Calculated properties

compound; symmetry; case; lab value; functional; remark; result
Ni3Sb; Pmmn; -; -; LAK; -; N(E) within ~0.2 eV of E_F 0.726 states/eV per atom
Si2TiZr; Pmn2_1; -4.5% biaxial (001) strain at constant perpendicular cell length; -; PET-OMAD-S (machine-learned potential); -; "strain energy E_s 77.52 meV/atom; average in-plane stress (σ_xx + σ_yy)/2 (tensile > 0) -19.39 GPa"
C (carbon); Fd-3m; +1.5% isotropic strain within the (111) plane; unstrained C (diamond, Fd-3m): band gap 5.6 eV (0 K); GW (G₀W₀@PBE); -; calculated band gap E_g 5.3 eV
CdHgTe2; Ima2; -; -; PBE; -; volume per atom 36 Å³ per atom
rock salt scandium monosulfide; -; -; formation enthalpy -413 kJ/mol, or -2.14 eV/atom (powder, 298 K, mass-loss Knudsen effusion); PET-OMAD-S (machine-learned potential); -; enthalpy of formation -2.0 eV/atom
rock salt gallium(III) arsenide; Fm-3m; -; GaAs (cubic, F-43m): Debye temperature 344 K; GFN1-xTB (tight binding); -; θ_D from the mean sound velocity 232.8 K
AsClGa2; P-6m2; -; -; rev-vdW-DF2; -; enthalpy of formation -0.3 eV/atom
AlB3As4; P-43m; -; -; PET-OMat-S (machine-learned potential); -; frequency of the lowest Γ-point optical mode (negative values denote imaginary frequencies) 143.3 cm⁻¹
Ge4S3Se5; C2; +1% isotropic strain within the (001) plane; -; PBE0@PBE; -; calculated lowest direct bandgap 3.480 eV
Li4N2Sr; I4_1/amd; -1% isotropic strain within the (001) plane; -; PBEsol; -; volume per atom 13 Å³ per atom
MgO2Zn; P-4m2; -; -; r2SCAN; -; "average high-frequency dielectric constant 3.448; isotropically averaged refractive index n(λ → ∞) 1.857"
Mg2CdZn3O6; Pmmm; -0.8% biaxial strain in the (001) plane; -; PET-OMat-S (machine-learned potential); -; volume per atom 11 Å³ per atom
β-silicon nitride; -; starting from the P63 structure; -; PBE+D3; doubtful: it includes the strain energy of another functional's geometry; energy difference ΔE with respect to the P63/m phase 0.01 meV/atom
HfSe4Zr; -; atomically thin sheet; -; rSCAN; -; calculated band gap E_g 0.7 eV
CaO12PbSb4; P-31m; ε = +2% along [1-100], all other strain components zero; -; PBEsol; -; "average nearest-neighbor distance ⟨d_NN⟩ 2.056 Å; shortest bond length from Ca to its first coordination sphere 2.402 Å; longest Ca–neighbour distance in the first coordination sphere 2.431 Å"
AgLuPrZn; P4mm; in the unit cell of PrScAgZn; -; PBEsol; -; calculated band gap E_g 0.0 eV
CNZr2; Fmmm; -; -; PET-OMat-S (machine-learned potential); -; volume per atom 13 Å³ per atom
Al2AsP; P3m1; +1.5% strain applied along the [11-20] axis; -; LDA; -; "frequency of the lowest Γ-point optical mode (negative values denote imaginary frequencies) 48.77 cm⁻¹; average high-frequency dielectric constant 8.890; isotropically averaged refractive index n(λ → ∞) 2.982"
ScBN2; R-3m; -; -; PBEsol; without LO-TO splitting; ω_max(Γ) 736 cm⁻¹
CoNiSb6; C2/m; -1% isotropic strain within the (001) plane; -; PBEsol; -; "N(E) within ~0.4 eV of E_F 0.395 states/eV per atom; strain energy E_s 2.266 meV/atom; average in-plane stress (σ_xx + σ_yy)/2 (tensile > 0) -1.661 GPa"
C2Ge2Si3Sn; Cm; -1% strain applied along the [100] axis; -; PBE; -; "a-axis lattice constant 11.89 Å; b lattice parameter 3.627 Å; c lattice constant 6.376 Å; D_calc 4.548 g/cm^3; average nearest-neighbor distance ⟨d_NN⟩ 2.082 Å; shortest bond length from Si to its first coordination sphere 1.880 Å"
B4N3P; P-43m; -; -; AM05; -; electron band mass 0.34 m₀
BaSrHfZrO6; R-3m; +2% uniaxial strain along [1-100]; -; PBEsol; -; "a-axis lattice constant 5.943 Å; c lattice constant 28.55 Å; D_calc 6.824 g/cm^3; average nearest-neighbor distance ⟨d_NN⟩ 2.242 Å; shortest bond length from O to its first coordination sphere 2.063 Å; longest O–neighbour distance in the first coordination sphere 2.103 Å"
Co2FeMn; P2/m; +1.2% isotropic strain within the (010) plane; -; PBEsol; -; magnetic moment 2.1 μB per atom